First-principles data

Pt3Fe3NbTi [Pmm2], 1 + 1 superlattice by PBEsol → magnetic moment 0.56 μB per atom
MnSeTe, two-dimensional crystal, two layers, turned 180°, Se over Se by HSE06 → magnetic moment 1.01 μB per atom
FeNi4 [I4/m] by r²SCAN → magnetic moment 1.14 μB per atom; vs measured: Fe0.2Ni0.8 (alloy, Fm-3m): saturation moment per atom = 1.03 μB (magnetisation)
AlPtCoMn [F-43m] by mBEEF → magnetic moment 1.26 μB per atom